Simulation summary

formula; space group; system; theory; remark; result; observed
BaAg2SnO4; I222, #23; -; PBEsol; -; lowest Γ-point phonon frequency excluding acoustic modes (imaginary reported as negative) 72.26 cm⁻¹; -
LaRhP; I41md; -2.4% uniaxial strain along [110], other dimensions held; HSE06; -; lowest Γ-point phonon frequency excluding acoustic modes (imaginary reported as negative) 89.93 cm⁻¹; -
Au2HgSnSSe3; Cm, #8; same cell size and shape as Ag2HgSnSSe3; PBEsol; -; lowest Γ-point phonon frequency excluding acoustic modes (imaginary reported as negative) -29.02 cm⁻¹; -
Hf2CrIn; P4/mmm, #123; +0.8% uniaxial strain parallel to [100]; r2SCAN; -; average volume per atom 19.0 Å^3/atom; -
LiCuGa2Se4; I-42m, #121; -; PET-OMat-S (machine-learned potential); -; average volume per atom 23.0 Å^3/atom; -
ScBiSe3; P21/m; -; HSE06; -; calculated minimum direct band gap 1.754 eV; -
RbKNaAs; P63mc; -; HSE06; -; calculated minimum direct band gap 0.653 eV; -
orthorhombic B19 nickel titanium; -; -; PBEsol; doubtful: it relaxed to a cell whose proportions differ from the given one's by over 8%; ΔHf -0.40 eV atom⁻¹; TiNi (phase not stated): formation enthalpy = -15.9 kcal/mol, or -0.345 eV/atom (298 K)
Ta2Te; P4/nmm; -; rVV10; -; lowest Γ-point phonon frequency excluding acoustic modes (imaginary reported as negative) 31.92 cm⁻¹; -
KTlTeSe4; Cm, #8; -; RPA@r2SCAN; -; ΔHf -0.48 eV atom⁻¹; -
Mg2Hg2SSe3; P3m1, #156; (10-10)-plane biaxial strain: -3%, cell clamped out of plane; PET-OMAD-S (machine-learned potential); -; "E_strained − E_unstrained 16.76 meV atom⁻¹; mean in-plane stress σ∥ (positive = tensile) -3.556 GPa"; -
Sn2ZrSe6; R-3; -1.2% biaxial strain in the (0001) plane; r2SCAN+D3(BJ); -; "E_strained − E_unstrained 2.843 meV atom⁻¹; mean in-plane stress σ∥ (positive = tensile) -1.483 GPa"; -
CaMgSn; P4/nmm, #129; -; r2SCAN+SOC; -; average volume per atom 27.5 Å^3/atom; CaMgSn (Pnma): volume = 26.68 Å³/atom (diffraction)
Sr5Mg; P-6m2, #187; -; HSEsol+SOC; -; calculated band gap 0.00 eV; -
CdLaCuGa2; I-4m2, #119; -; PBEsol; -; calculated band gap 0.00 eV; -
Pt3P2; P-4m2; on the lattice of Rh3P2; LDA; -; calculated band gap 0.00 eV; -
Hf3S5Te; P3m1, #156; -; vdW-DF3-opt1; -; ΔHf -1.58 eV atom⁻¹; -
Ra4AsP3H4; R3m, #160; -; r2SCAN+rVV10; -; calculated band gap 1.19 eV; -
Sc2TaNbO8; C2, #5; -; PBEsol; doubtful; directionally averaged hole effective mass (harmonic mean) 2.199 m0; -
Ca2LaNbO6; R3, #146; (0001)-plane biaxial strain: +2%, cell clamped out of plane; LDA; -; "E_strained − E_unstrained 11.46 meV atom⁻¹; mean in-plane stress σ∥ (positive = tensile) 6.548 GPa"; -
InGaP2; P3m1; at 1.5 GPa; LDA; -; average volume per atom 21.9 Å^3/atom; -
HfSn2GeO8; Cmmm, #65; -; r2SCAN; without LO-TO splitting; highest optical phonon frequency at Γ 799 cm⁻¹; -
V2InN; P63/mmc; -; PBEsol; -; "elastic modulus C33 287.1 GPa; elastic modulus C44 102.7 GPa; Hill-averaged Poisson ratio 0.273; longitudinal wave speed cL in a polycrystal 6.275 km s⁻¹; polycrystalline transverse sound velocity 3.507 km s⁻¹; ΘD (elastic) 497.0 K"; -
cobalt monosilicide (CoSi); Immm, #71; -; HSE06; -; average volume per atom 11.1 Å^3/atom; -
Ag4Se3S; Pm; -; r2SCAN; -; ΔHf -0.07 eV atom⁻¹; -
VTaC2; R-3m, #166; same cell size and shape as HfTaC2; r2SCAN; -; "ab-plane ρ × λ 9.132 10⁻¹⁶ Ω m²; c-axis resistivity–mean free path product 15.49 10⁻¹⁶ Ω m²"; -
SiSn; Imm2, #44; -; LC-ωPBE; -; calculated minimum direct band gap 4.767 eV; -
Sr2TeBr2; R-3m, #166; +1.5% uniaxial strain parallel to [0001]; HSE06+D3; -; "calculated minimum direct band gap 4.003 eV; E_strained − E_unstrained 0.203 meV atom⁻¹; uniaxial stress (tension positive) 0.179 GPa"; -
Hf2MoPd; P4/mmm, #123; -; HSE06; -; "average DOS within approximately ±0.2 eV of the Fermi level 0.548 states/eV per atom; avg. Fermi velocity vF 4.834 10⁵ m/s"; -
InAl4SbAs4; R3m; +1% biaxial strain in the (11-20) plane; r2SCAN; without LO-TO splitting; highest optical phonon frequency at Γ 373 cm⁻¹; -
In3AlAs2P2; P3m1; -; mBEEF; -; average volume per atom 25.7 Å^3/atom; -
chalcopyrite AGSe; -; -; evGW0@r2SCAN; -; calculated band gap 1.37 eV; band gap = 1.8 eV